DFT results

B2 Nb3 Ni3 Si1 (space group P-62m, No. 189)
functional: DFT (r2SCAN)
volume: 11.8 Å³/atom

Br6 K2 Os1 (space group C2/m, No. 12)
functional: DFT (r2SCAN)
volume: 31.1 Å³/atom
experiment: Br6 K2 Os1 (Fm-3m): volume = 30.35 Å³/atom (diffraction)

Ac1 Mn4 Sn2 (space group P4_2/mnm, No. 136)
functional: DFT (r2SCAN)
volume: 22.1 Å³/atom

Co1 Ge2 Mn1 Sr1 (space group P4/nmm, No. 129)
functional: DFT (r2SCAN)
volume: 18.9 Å³/atom

Na1 O2 Pr1 (space group I4_1/amd, No. 141)
functional: DFT (r2SCAN)
volume: 15.8 Å³/atom

Cd1 Hg2 O3 (space group Ama2, No. 40)
functional: r2SCAN+rVV10
volume: 15.4 Å³/atom

Ag1 Bi1 Cs2 (space group Cmme, No. 67)
functional: r2SCAN+rVV10
volume: 43.9 Å³/atom

Na2 Se1 (space group P-62m, No. 189)
functional: r2SCAN+rVV10
volume: 23.3 Å³/atom
experiment: Na2 Se1 (Fm-3m): volume = 26.31 Å³/atom (diffraction)

As2 Cu1 Mn2 Rb1 (space group P4/nmm, No. 129)
functional: r2SCAN+rVV10
volume: 20.9 Å³/atom

C1 Ga1 Lu3 (space group Pm-3m, No. 221)
functional: DFT (r2SCAN)
volume: 20.6 Å³/atom

Ba2 Co1 Nb1 O6 (space group Fm-3m, No. 225)
functional: DFT (r2SCAN)
volume: 12.6 Å³/atom

ThNi2Pt3 (space group Imm2)
functional: DFT (r2SCAN)
volume: 16.3 Å³/atom